How well do first-principles methods describe C10H8O4 (P-1)?

Volume. Calculations give 8.7 Å³/atom with r²SCAN+rVV10. Measurements give 9.21 Å³/atom (298 K, diffraction).